In2S3 (space group R-3c)
functional: DFT-PBEsol
volume per atom: 22 Å3/atom
experiment: volume 21.83 Å³/atom (diffraction)

Ni4GeSi3 (space group Pm)
functional: PET-OMat-S (machine-learned potential)
volume per atom: 12 Å3/atom

GaS (space group R-3m)
functional: PET-OMAD-S+D3(BJ) (machine-learned potential)
volume per atom: 20 Å3/atom
experiment: GaS (P63/mmc): volume 21.57 Å³/atom (diffraction)

orthorhombic zinc germanium nitride
functional: DFT-PBE
volume per atom: 12 Å3/atom
experiment: volume 11.40 Å³/atom (diffraction)

YScAl2O6 (space group R32)
functional: SevenNet-l3i5 (machine-learned potential)
volume per atom: 10 Å3/atom

Cd3Mg5S5Se3 (space group Cm)
functional: PET-MAD-S 1.6 (machine-learned potential)
volume per atom: 25 Å3/atom

CaZnCu4 (space group Cmmm)
functional: PET-MAD-S 1.6 (machine-learned potential)
volume per atom: 15 Å3/atom

HfZr2Si3N8 (space group P1)
functional: DFT-PBEsol
volume per atom: 12 Å3/atom

Ge3Si3N8 (space group Imm2)
functional: PET-MAD-S 1.6 (machine-learned potential)
volume per atom: 9 Å3/atom

HfNiSi4 (space group C2/m)
functional: DFT-PBEsol
volume per atom: 15 Å3/atom

tetragonal calcium titanate perovskite
functional: r2SCAN+D3(BJ)-ATM
volume per atom: 11 Å3/atom
experiment: volume 11.76 Å³/atom (298 K, diffraction)

ThReB4 (space group Cmmm)
functional: DFT-PBEsol
volume per atom: 11 Å3/atom